## PtGeS in Pca2$_1$, no. 29
HSE06 results
average electron effective mass: 0.23 m_e

## Cu$_7$Ag intermetallic in Fm-3m, no. 225
PET-OMAD-S (machine-learned potential) results
VRH shear modulus G: 49.26 GPa
isotropic Young's modulus in the Voigt–Reuss–Hill (VRH) scheme: 133.0 GPa
stiffness matrix element C11: 180.7 GPa
stiffness matrix element C12: 131.3 GPa
stiffness matrix element C44: 77.94 GPa
Poisson's ratio (Voigt–Reuss–Hill average): 0.350

## Ti2Nb3Ru5 in P4/mmm, +4.5% shear strain between [001] and [110]
r²SCAN results
mean nearest-neighbour (NN) spacing: 2.629 Å
minimum first-shell coordination distance d$_{min}$ of Ru: 2.598 Å
distance from ruthenium to the furthest atom in its first coordination sphere: 3.333 Å

## Ti$_3$Sn intermetallic in Pm-3m, no. 221, +2.4% biaxial strain in the (110) plane
LDA results
average DOS within approximately ±0.2 eV of the Fermi level: 1.490 states/eV per atom
avg. Fermi velocity v$_F$: 1.863 10⁵ m/s
energy difference ΔE with respect to the unstrained lattice: 14.39 meV per atom
⟨σ$_∥$⟩ (tension positive): 5.407 GPa

## yttrium indium iodide (YInI) in P-3m1, no. 164
vdW-DF2 results
volume: 36.2 Å³ per atom

## Co$_4$RuAl$_3$ intermetallic in P4mm, no. 99
r²SCAN results
remark: doubtful
formation energy per atom: -0.28 eV per atom

## lead rhodium sulfide (PbRh$_2$S$_6$) in P-31m, no. 162
HSE06 results
calculated energy gap: 0.00 eV

## PtZn intermetallic in Pmmn, no. 59
r²SCAN results
shear sound speed (polycrystalline): 1.815 km/s
Debye characteristic temperature from elastic data: 249.7 K

## lithium silver selenide (Li$_5$AgSe$_4$) in C2/m, no. 12
HSE06 results
remark: doubtful
calculated energy gap: 0.21 eV

## CmPd3 in Pm-3m, -1.5% uniaxial strain along [110]
r²SCAN results
volume: 17.6 Å³ per atom

## barium ruthenium oxide (Ba$_2$Ru$_3$O$_8$) in C2/m, no. 12, -2.4% biaxial strain in the (001) plane
MACE-MPA-0 (machine-learned potential) results
energy difference ΔE with respect to the unstrained lattice: 4.276 meV per atom
⟨σ$_∥$⟩ (tension positive): -1.806 GPa

## NbAu2 in P6/mmm, +2% biaxial strain in the (0001) plane
PBEsol results
volume: 17.3 Å³ per atom
experiment: unstrained NbAu2 (P6/mmm): volume = 16.69 Å³/atom (diffraction)

## anticotunnite Li$_2$O, +3% biaxial strain in the (100) plane
r²SCAN results
calculated energy gap: 6.09 eV
experiment: unstrained Li2O (Fm-3m): band gap = 8.0 eV

## AlZnSbSe in R3m, no. 160
r²SCAN results
average electron effective mass: 0.13 m_e

## CeNiCd intermetallic in P-62m, no. 189
r2SCAN+rVV10 results
formation energy per atom: -0.24 eV per atom

## La$_3$Pt$_7$Pd$_2$ intermetallic in R-3m, no. 166
LDA results
average DOS within approximately ±0.4 eV of the Fermi level: 0.651 states/eV per atom

## ordered GaP$_{0.5}$Sb$_{0.5}$ in Pmc2$_1$, no. 26, on the lattice of Al2PSb
PBEsol results
remark: doubtful: the gap is so narrow that the bands may be crossed or inverted
calculated energy gap: 0.09 eV

## Mg4TiSnO8 in P-1, -1.5% biaxial strain in the (001) plane
rigid-ion Morse (force field) results
volume: 12.1 Å³ per atom

## BaAuAg in C2/m
r²SCAN results
average DOS within approximately ±0.2 eV of the Fermi level: 0.372 states/eV per atom

## ordered In$_{0.75}$Ga$_{0.25}$Bi in R-3m, no. 166
PBEsol results
volume: 28.7 Å³ per atom

## Ru$_3$Ni intermetallic in Pmm2, no. 25
LDA results
volume: 12.5 Å³ per atom

## CrTi2MoN4 in R3m
MACE-MPA-0 (machine-learned potential) results
volume: 9.5 Å³ per atom

## HfSn2NbS8 in C2/m
r²SCAN results
volume: 23.4 Å³ per atom

## Mn3Ga in Pm-3m
LDA results
formation energy per atom: 0.07 eV per atom

## Al$_8$Au$_2$PdZnY$_4$ in Cm, no. 8, +1.5% uniaxial strain along [001]
r²SCAN results
average DOS within approximately ±0.4 eV of the Fermi level: 0.340 states/eV per atom
energy difference ΔE with respect to the unstrained lattice: 2.035 meV per atom
uniaxial stress (tension positive): 2.266 GPa

## RhPtAgAl intermetallic in F-43m, no. 216, at 10 GPa
LDA results
volume: 13.9 Å³ per atom

## CuCo7 in P-6m2
HISS results
calculated energy gap: 0.00 eV

## hafnium palladium germanide (Hf$_4$Pd$_7$Ge$_6$) in Im-3m, no. 229, at 2.5 GPa
r²SCAN results
a-axis lattice constant: 8.197 Å
calculated density: 11.42 g cm⁻³
mean nearest-neighbour (NN) spacing: 2.634 Å
mean distance between the Pd site and its first-shell neighbors: 2.772 Å

## Na$_2$GeSSe$_2$ in Cmc2$_1$, no. 36, on the lattice of Ag2GeSSe2
PBEsol results
calculated energy gap: 1.91 eV

## MgTaBi intermetallic in P4/nmm, no. 129
SG4 results
frequency of the lowest Γ-point optical mode (negative values denote imaginary frequencies): 37.79 cm⁻¹

## iridium yttrium fluoride (IrYF$_6$) in R-3, no. 148
BLYP results
formation energy per atom: -2.87 eV per atom

## CoCu$_2$Al$_4$ intermetallic in C2/m, no. 12, +2% biaxial strain in the (001) plane
r²SCAN results
distance from copper to the furthest atom in its first coordination sphere: 2.830 Å
strain component in the direction normal to (001): -2.642 %